r2SCAN meta-GGA predicts that Y5GaN6 in P-6m2 has an electron effective mass of 0.39 m0.

GGA-PBE gives Cs₂Sn₂Cl₃Br₃ in P-4m2 a volumetric mass density of 3.676 g/cm³, an average nearest-neighbour interatomic distance of 3.097 Å, a lattice parameter a of 5.763 Å, a lattice constant c of 11.55 Å and a mean bond length between the Sn site and its 6 nearest neighbours of 2.884 Å.

RPBE gives MgSiN₂ in P3m1 (+1.5% biaxial strain in the (0001) plane, other dimensions held) (remark: doubtful) a static dielectric constant κ of 10.5. Experimentally, unstrained MgSiN2 (Pna21) has a static permittivity of 9.5 (powder).

r2SCAN+rVV10 predicts that W4S5Se3 in Pm (Pm order with 45% unlike pairs) (remark: doubtful: it includes the strain energy of another functional's geometry) has a heat of formation of -0.82 eV per atom.